Task: estimate the DFT (r2SCAN) result for zinc blende GaN (space group F-43m, No. 216) (under an applied pressure of 2 GPa).
Answer: computed VBM–CBM gap 2.21 eV
In experiments on GaN (cubic, F-43m) at ambient pressure, the band gap is 3.3 eV.

Task: estimate the DFT (PBE) result for L12 Pd3Sn (+1% [111] uniaxial strain).
Answer: mean atomic volume 16.9 Å³ per atom
As measured, unstrained Pd3Sn (Pm-3m) has a volume of 15.71 Å³/atom (diffraction).

Q: What does SevenNet-l3i5 (machine-learned potential) give for CaNa2ZrS4 (space group Pc, No. 7)?
A: The wavenumber of the lowest-lying optical phonon at the Brillouin zone centre (negative if imaginary) is 76.85 cm⁻¹.

Q: What does DFT (PBEsol) give for NaSnN (space group P6_3mc, No. 186)?
A: The elastic tensor component C33 is 89.02 GPa, the elastic tensor component C44 is 15.34 GPa, the polycrystalline Poisson's ratio ν (Hill average) is 0.253, the aggregate compressional wave velocity VP is 4.559 km/s, the polycrystalline transverse sound velocity is 2.621 km/s and the Debye temperature derived from elastic moduli is 334.9 K.

Q: What does DFT (PBEsol) give for Pb2PNbO6 (space group Pmm2, No. 25)?
A: The ρ is 7.555 g/cm^3, the average nearest-neighbour interatomic distance is 1.947 angstrom, the length of lattice vector a is 3.952 angstrom, the unit-cell parameter b is 8.122 angstrom, the c-axis length is 4.343 angstrom and the mean radius of the first coordination shell around the phosphorus site is 1.549 angstrom.

Q: What does Buckingham (force field) give for TiO2 (space group Pnma, No. 62) (+1% (010) biaxial strain) (remark: doubtful: it relaxed to a cell whose proportions differ from the given one's by over 8%)?
A: The mean atomic volume is 17.5 Å³ per atom.
As measured, unstrained TiO2 (P42/mnm) has a volume of 10.41 Å³/atom (diffraction).

Q: What does LAK give for Sr2TiRuO6 (space group I4/m) (-0.8% biaxial strain in the (001) plane)?
A: The average DOS within approximately ±0.2 eV of the Fermi level is 0.216 states/eV per atom, the DOS spin polarization near EF is -100 % and the largest local magnetic moment (spin contribution) is 1.485 μB.

Q: What does DFT (PBEsol) give for Co3Pd (space group Pmmm)?
A: The mean atomic volume is 11.6 Å³ per atom.

Task: estimate the DFT (PBE) result for HfSn3Se8 (space group Cmmm) (at 1 GPa).
Answer: mean atomic volume 26.5 Å³ per atom

Q: What does DFT (PBE) give for Zn2PI (space group P3m1)?
A: The computed minimum direct band gap is 0.803 eV.

Q: What does DFT (r2SCAN) give for InAlO3 (space group P6_3/mmc, No. 194)?
A: The electron effective mass is 0.29 m0.

Task: estimate the PBE+D3(BJ) result for Nb2O5 (space group P2_1/m, No. 11).
Answer: wavenumber of the lowest-lying optical phonon at the Brillouin zone centre (negative if imaginary) 88.80 cm⁻¹

Task: estimate the DFT (PBEsol) result for La2Co3 (space group Cmce, No. 64) (+2.4% [001] uniaxial strain, lateral dimensions fixed).
Answer: average DOS within approximately ±0.2 eV of the Fermi level 0.929 states/eV per atom, DOS spin polarization near EF -27.59 %, largest local magnetic moment (spin contribution) 0.852 μB, total energy per atom referenced to zero strain 2.898 meV per atom and stress along the uniaxial loading direction (positive for tension) 2.098 GPa
In the lab, unstrained La2Co3 (Cmce) shows an ordered moment of 0.35 μB (powder, for Co, neutron diffraction).

Q: What does PET-OMat-S (machine-learned potential) give for Ta2Nb3N5 (space group P-6m2, No. 187) (-1.5% (0001) biaxial strain)?
A: The wavenumber of the lowest-lying optical phonon at the Brillouin zone centre (negative if imaginary) is 86.73 cm⁻¹.

Q: What does DFT (PBE) give for BaFe2HfO6 (space group R3) (+1% biaxial strain in the (10-10) plane)?
A: The magnetic moment per atom is 0.00 Bohr magnetons per atom.

Q: What does SevenNet-0 (machine-learned potential) give for Al4SnO8 (space group C2/m, No. 12)?
A: The compression modulus is 152 GPa.